{"formula": "AlNbO4", "sg": "P2/c", "xc": "DFT-r2SCAN", "mean atomic volume [Å^3/atom]": 10}
{"formula": "Nb3Mo3SnGe", "sg": "R3", "xc": "DFT-r2SCAN", "mean atomic volume [Å^3/atom]": 17}
{"formula": "MoSi4C5", "sg": "P3m1", "xc": "DFT-r2SCAN", "mean atomic volume [Å^3/atom]": 11}
{"formula": "chalcopyrite MgSiP2", "case": "uniaxial strain ε = -2% along [110]", "xc": "BLYP", "mean atomic volume [Å^3/atom]": 22, "experiment": "unstrained MgSiP2 (I-42d): volume 20.65 Å³/atom (diffraction)"}
{"formula": "In4BSb5", "sg": "R3m", "xc": "DFT-PBEsol", "mean atomic volume [Å^3/atom]": 31}
{"formula": "In6PBi4Sb", "sg": "P3m1", "xc": "LAK", "mean atomic volume [Å^3/atom]": 38}
{"formula": "AuPS2", "sg": "Cm", "xc": "PBEsol+D3(BJ)", "mean atomic volume [Å^3/atom]": 20}
{"formula": "Be2SbN3", "sg": "Cmc21", "xc": "PET-OMAD-S (machine-learned potential)", "mean atomic volume [Å^3/atom]": 10}